Calculated properties

Cd3SSe5Zn3 [P3m1, trigonal]; HSE06; calculated band gap: 1.65 eV
C6H20Cl2N2O10 [C2/c, monoclinic]; HSE06+D3(BJ); calculated band gap: 7.60 eV
Bi2PdPtTm2 [P-4m2, tetragonal]; HSE06; calculated band gap: 0.00 eV
BrCl3O4Pb4Sr2 [P1, triclinic], (001) in-plane biaxial strain of -3%; GW (G0W0@r2SCAN); calculated band gap: 3.22 eV
Cd7Sn2 [P-31m, trigonal], lattice fixed to that of In7Sn2; r2SCAN; calculated band gap: 0.00 eV
C5MoSi2Ti2 [P3m1, trigonal], P3m1-type order, 0% pairs of dissimilar atoms; PBEsol; calculated band gap: 0.00 eV
HfSe2Te2Zr [P-3m1, trigonal], (0001) in-plane biaxial strain of +0.5%; vdW-DF-cx; calculated band gap: 0.00 eV
B4NbTa2 [Immm, orthorhombic]; HSE06; calculated band gap: 0.00 eV
As4Mg2SiSn [I-4, tetragonal], (100) in-plane biaxial strain of -2%; DD-RSH-CAM; calculated band gap: 1.86 eV
CGaNNb [P-6m2, hexagonal]; r2SCAN; calculated band gap: 0.00 eV
Ca2RuO4 [Cmce]; HSE06; calculated band gap: 0.00 eV
CuSb3Ti2 [P-4m2, tetragonal]; SCAN+rVV10; calculated band gap: 0.00 eV
AlCaGe [P-6m2, hexagonal]; r2SCAN; calculated band gap: 0.00 eV
C6H14N2Te10 [P-1, triclinic], uniaxially strained by -2.4% along [100]; HISS+SOC; calculated band gap: 1.33 eV
MoPt2 [Immm, orthorhombic], at 4 GPa; HSE06; calculated band gap: 0.00 eV
Ag2Al6CoRu [P3m1, trigonal]; HSE06; calculated band gap: 0.00 eV
SrAl2S4 [I422]; HSE06; calculated band gap: 4.97 eV
AgSnTlS3 [Cmcm], +0.8% biaxial strain in the (001) plane; r2SCAN; calculated band gap: 0.56 eV
BMg3N3 [P4/mmm, tetragonal]; GW (G0W0@HSE06); calculated band gap: 2.03 eV
Nb2Ni5Ta2 [Immm, orthorhombic]; HSE06; calculated band gap: 0.00 eV
CaSr4Zn [P4/mmm, tetragonal], (001) in-plane biaxial strain of -1.2%; HSE06; calculated band gap: 0.00 eV
CdCu2S2Se2Sn [P1, triclinic], P1-type order, 50% pairs of dissimilar atoms; HSE06; calculated band gap: 0.66 eV
C2N4O4S3 [C2/c, monoclinic], (001) in-plane biaxial strain of -2%; DD-r2SCANH; calculated band gap: 3.95 eV
S4Sc5Se [Immm, orthorhombic], uniaxially strained by -1.5% along [100]; HSE06; calculated band gap: 0.00 eV
cubic Ba2BiTaO6 [Fm-3m], at 2.5 GPa; PBEsol; calculated band gap: 2.45 eV [experimental value: Ba2BiTaO6 (R-3): band gap 3.2 eV (film, 40 nm, optical absorption)]
SZr [P6_3mc, hexagonal]; GFN1-xTB (tight binding) (remark: doubtful: the gap is so narrow that the bands may be crossed or inverted); calculated band gap: 0.14 eV [experimental value: SZr (NaCl type, Fm-3m): band gap 0 eV (a metal, no gap)]
Al2CIrNi4Ru [P4/mmm, tetragonal], uniaxially strained by +1.2% along [110]; optPBE-vdW; calculated band gap: 0.00 eV
Fe2Hf3Se4Ti3Zr6 [P31m, trigonal], at 6 GPa; PBEsol+DMFT; calculated band gap: 0.00 eV
Zr4CrC2N3 [I4mm]; PBEsol (remark: not the ground state); calculated band gap: 0.00 eV
F6FeIn [R-3m, rhombohedral]; HSE06 (remark: not the ground state; doubtful); calculated band gap: 2.51 eV
O3SnZn [I4/mcm, tetragonal]; r2SCAN; calculated band gap: 1.12 eV [experimental value: O3SnZn (R-3): band gap 3.7 eV (powder, optical absorption)]
C4HfSiV2 [P3m1, trigonal], at 8 GPa; r2SCAN; calculated band gap: 0.00 eV